Sr₂Ir₂AlSi (space group P4mm); MACE-MPA-0 (machine-learned potential); energy of formation -0.64 eV per atom
SrMg₂H₆ (space group P4/mmm), 4 GPa; optB86b-vdW; calculated band gap 2.76 eV
Sr₂ZnSe₂F₂ (space group P4̄m2), at the lattice parameters of Sr₂ZnTe₂F₂; PBEsol; calculated band gap 1.45 eV
Mo₃Nb₃Pt₂ (space group R32); TM (remark: doubtful: the average over energy may be far from the value at the Fermi level itself, and can even change the other way); density of states within about 0.2 eV of the Fermi level 1.222 states/eV per atom
GaB₇N₈ (space group P3m1); PBEsol; volume 6.5 Å³ per atom
La₂PtAl₃ (space group R3̄m), 0.5 GPa; r2SCAN-L; calculated band gap 0.00 eV
Pt₂CuGa (space group Fm3̄m); PBEsol; volume 13.8 Å³ per atom
Mg₂CdZn₂S₅ (space group I4̄m2); optB86b-vdW; volume 22.0 Å³ per atom
Cu₄AgIn (space group Cmmm); OFR2; volume 13.7 Å³ per atom
CsRb₂K₃TeS₂Se₃ (space group P1); PET-MAD-S 1.6 (machine-learned potential); bulk modulus 15 GPa
Pb3Sn2SeTe4 (space group I4mm), +1.2% uniaxial strain along [100]; r2SCAN (remark: without LO-TO splitting); top optical phonon 140 cm⁻¹
gamma′-GaSe, 1 GPa; HSE06+D3; change in volume -3.863 %
Na2TeBr4I2 (space group C2/m); PET-OMAD-S+D3(BJ) (machine-learned potential); energy of formation -1.08 eV per atom
Ag₂InGaGeO₆ (space group C2); HSE06; volume 13.7 Å³ per atom
Sn₂PtS₃Se₃ (space group Cm); optB88-vdW (remark: doubtful: it includes the strain energy of another functional's geometry); energy of formation -0.43 eV per atom
cubic BaFeO3 (space group Pm-3m); r2SCAN+rVV10; net moment 0.80 μB per atom [expt.: saturation moment per atom 0.7 μB (cubic perovskite, powder, in a saturating field, magnetisation)]
CdIn₄P₄Se (space group R3m); mBEEF; mean electron mass 0.08 electron masses
Lu4InGaN6 (space group P2/m); PBEsol (remark: without LO-TO splitting); top optical phonon 602 cm⁻¹
HfRuCoZn (space group F-43m); HSE06; energy of formation -0.26 eV per atom
ScHfZnGa (space group P4mm); PET-OMat-S (machine-learned potential); shear modulus (Hill average) 26.97 GPa; Young's modulus (Hill average) 73.67 GPa; elastic constant C11 96.11 GPa; elastic constant C12 89.55 GPa; elastic constant C13 87.66 GPa; elastic constant C33 102.2 GPa
Ti₄Si₃GeSe₄ (space group I4̄2m); PBEsol; bulk modulus 122 GPa
Zn₂TiSe₂S₂ (space group Fmm2); r2SCAN; density 4.053 g/cm³; mean distance to the nearest neighbour 2.330 Å; lattice constant a 7.729 Å; lattice constant b 7.935 Å; lattice constant c 10.71 Å; mean distance from the Zn site to its 4 nearest neighbours 2.401 Å
YRhIn2 (space group Cmcm), +1.6% biaxial strain in the (100) plane; r2SCAN+SOC; density of states within about 0.2 eV of the Fermi level 0.556 states/eV per atom; energy relative to the unstrained cell 2.945 meV/atom; mean in-plane stress, positive in tension 1.166 GPa
SnB₂O₃F₂ (space group P31m); SCAN+rVV10; volume 10.1 Å³ per atom